PET-OMAD-S (machine-learned potential) gives CuPtPSe2 in Cmc2_1 (remark: without LO-TO splitting) an ω_max(Γ) of 392 cm⁻¹. DFT (r2SCAN) predicts that HfLaGe in Fmmm has an average DOS within approximately ±0.4 eV of the Fermi level of 1.140 states/eV per atom and a Γ-point frequency of the computational cell's topmost phonon branch of 179.9 cm⁻¹. DFT (r2SCAN) gives ordered Ta0.5Nb0.5Co3 in Fm-3m (biaxial ε_∥ = +2%, (110) plane) an average DOS within approximately ±0.2 eV of the Fermi level of 0.751 states/eV per atom, an energy relative to the unstrained structure of 15.36 meV atom⁻¹ and an average in-plane stress (tensile positive) of 10.13 GPa. BEEF-vdW predicts that Ni5Au in P4/mmm has a net magnetic moment μ of 0.50 Bohr magnetons per atom. PET-OMat-S (machine-learned potential) gives Co2P2SeS in P2_1 a volume per atom of 13.9 Å3/atom. hybrid DFT (HSE06) predicts that Pb3SnC2Ge2 in Pmm2 has an average DOS within approximately ±0.2 eV of the Fermi level of 0.209 states/eV per atom. DFT (r2SCAN) predicts that Zn5CuPd2 in I4/mmm has a volume per atom of 13.6 Å3/atom. DFT (r2SCAN) gives Al3In4PAs6 in R3m a CBM effective mass of 0.07 mₑ. hybrid DFT (HSE06) gives GaNiV4 in Cmmm a formation energy per atom of -0.07 eV/atom. hybrid DFT (HSE06) gives InY2 in P6_3/mmc (-1.2% [1-100] uniaxial strain) a volume per atom of 28.5 Å3/atom. Measurements on unstrained InY2 (P63/mmc) find a volume of 28.26 Å³/atom (diffraction). DFT (PBEsol) predicts that MnScKCl6 in P312 (remark: without LO-TO splitting) has an ω_max(Γ) of 313 cm⁻¹. DFT (PBEsol) predicts that Ru3VO8 in Immm has an average DOS within approximately ±0.4 eV of the Fermi level of 0.573 states/eV per atom, a modulus of rigidity (Hill average) of 97.45 GPa, a VRH-averaged elastic modulus E of 260.8 GPa, a Poisson's ratio ν_H in the Hill approximation of 0.338, a speed of sound (longitudinal, polycrystalline) of 7.783 km s⁻¹ and a transverse sound velocity v_t of the polycrystalline aggregate of 3.852 km s⁻¹. LAK gives LaFBrI in R3m (remark: doubtful) a CBM effective mass of 1.95 mₑ. WC predicts that In3CuSr in I4mm has a formation energy per atom of -0.32 eV/atom. HISS gives BeSe in P4/nmm a theoretical bandgap of 3.94 eV. In experiments on BeSe (adamantine, F-43m), the band gap is 4.3 eV (300 K). Stillinger-Weber (force field) gives ZnHgCd2STe3 in Amm2 a bulk modulus B_0 of 50 GPa. DFT (r2SCAN) predicts that Cu3O in P6_322 (in the Cu3N lattice) has an average DOS within approximately ±0.2 eV of the Fermi level of 0.169 states/eV per atom. DFT (PBEsol) predicts that Mg2Ge2P3N in C2 (remark: doubtful) has a directionally averaged hole effective mass (harmonic mean) of 0.827 mₑ. PET-MAD-S 1.6 (machine-learned potential) gives SnZnCuAgTe4 in I-4 a c44 of 24.84 GPa, a Poisson's ratio ν_H in the Hill approximation of 0.332, a speed of sound (longitudinal, polycrystalline) of 3.404 km s⁻¹, a transverse sound velocity v_t of the polycrystalline aggregate of 1.708 km s⁻¹ and a Debye characteristic temperature from elastic data of 182.5 K. hybrid DFT (HSE06) gives HgBeS2 in Pmc2_1 a formation energy per atom of -0.66 eV/atom. hybrid DFT (HSE06) predicts that HfPd2Sn in Fm-3m (on the lattice of LiPd2Sn) has a lowest optical phonon frequency at Γ (imaginary shown as negative) of 137.9 cm⁻¹. DFT (r2SCAN) predicts that half-Heusler SnIrNb has a volume per atom of 19.9 Å3/atom. DFT (r2SCAN) predicts that In2Al2NP3 in Cm has an average distance between each In atom and its closest neighbour of 2.231 Å and an average distance between each Al atom and its closest neighbour of 2.193 Å. DFT (r2SCAN) gives zinc silicate in I-42m (at a pressure of 3 GPa) a volume per atom of 12.0 Å3/atom. In experiments on Zn2SiO4 (R-3) at ambient pressure, the volume is 12.52 Å³/atom (diffraction). DFT (PBEsol) predicts that In2AlPSb2 in Imm2 (remark: doubtful: the gap is so narrow that the bands may be crossed or inverted) has a theoretical bandgap of 0.07 eV. WC gives Cu6PdPt in P4/mmm an average DOS within approximately ±0.2 eV of the Fermi level of 0.424 states/eV per atom. DFT (PBEsol) predicts that Sc5LaO9 in Cm (remark: doubtful: the cell and its end members may not have kept one structure) has a mixing enthalpy with respect to C2/m Sc2O3 and C2/m La2O3 of 49.30 meV atom⁻¹. hybrid DFT (HSE06) predicts that RbCrS2 in R3m (-2% biaxial strain in the (10-10) plane) has a unit-cell edge length c of 21.87 Å, a density of 3.983 g/cm^3, a mean nearest-neighbour distance of 2.619 Å, a distance from sulfur to the closest atom in its first coordination shell of 2.434 Å, a longest S–X distance (X = first-shell neighbor) of 2.467 Å and an ε_zz (z normal to the (10-10) plane) of 1.187 %. SevenNet-0+D3(BJ) (machine-learned potential) gives Ca3AlO4F in I4/mcm a c44 of 66.28 GPa, a Poisson's ratio ν_H in the Hill approximation of 0.247, a speed of sound (longitudinal, polycrystalline) of 7.369 km s⁻¹, a transverse sound velocity v_t of the polycrystalline aggregate of 4.270 km s⁻¹ and a Debye characteristic temperature from elastic data of 614.3 K. RPA@r2SCAN predicts that rock-salt CsBr in Fm-3m has a formation energy per atom of -2.13 eV/atom. When CsBr (Pm-3m) is measured, the formation enthalpy is -395 kJ/mol, or -2.05 eV/atom (298 K). r2SCAN+D3(BJ) gives SnLa2SrO6 in R3 (in the CaLa2SnO6 lattice) an average high-frequency dielectric constant of 4.096, a n_∞ (orientational average) of 2.024 and a birefringence (n_e − n_o) of -0.080. HSEsol gives MgNbNi2 in P4/mmm (remark: without LO-TO splitting) an ω_max(Γ) of 297 cm⁻¹.